CsZnInBr6 (P312) by DFT-PBEsol -> hole mass (harmonic mean over directions) 1.548 m_e, shear modulus (Hill average) 6.00 GPa, Young's modulus (Hill average) 15.91 GPa, elastic constant C11 29.63 GPa, elastic constant C12 13.34 GPa, elastic constant C13 9.97 GPa
ordered ZrS1.25Te0.75 (P3m1) by rVV10 -> formation energy -1.35 eV/atom
IrBaGeO6 (P312) by MACE-MPA-0 (machine-learned potential) (remark: not the ground state) -> lowest optical phonon at the zone centre (negative if imaginary) 76.39 cm⁻¹
HgBeS2 (I-42d) by DFT-r2SCAN -> static dielectric constant 14.9
In2Bi2SO5 (P1) by MACE-MPA-0 (machine-learned potential) -> volume 16.8 Å³/atom
ordered Cd0.25Mg0.75Te (R3m) by DFT-r2SCAN -> density 4.228 g/cm³, mean distance to the nearest neighbour 2.804 Å, lattice constant a 4.591 Å, lattice constant c 44.91 Å, mean distance from the Mg site to its 4 nearest neighbours 2.803 Å
V2SnSrO8 (P-3m1), -4.5% equibiaxial strain in (11-20), other strain components zero by DFT-r2SCAN (remark: without LO-TO splitting) -> highest zone-center phonon frequency 1046 cm-1
BiYK2S4 (P2/m), +2.25% strain applied along the [100] axis by DFT (LDA) -> lowest optical phonon at the zone centre (negative if imaginary) 65.27 cm⁻¹
SrSb2 (P21/m) by r²SCAN-L -> volume 32.5 Å³/atom
VPbAsO6 (P312) by RPA@r²SCAN -> formation energy -1.77 eV/atom
SiBr4 (I-42m), pressurized to 4 GPa by rVV10 -> volume 26.6 Å³/atom; vs experiment: SiBr4 (P21/c) at ambient pressure: volume = 33.91 Å³/atom (147 K, diffraction)
Al3AgTi4 (Pmmm) by DFT-HSE06 -> formation energy -0.29 eV/atom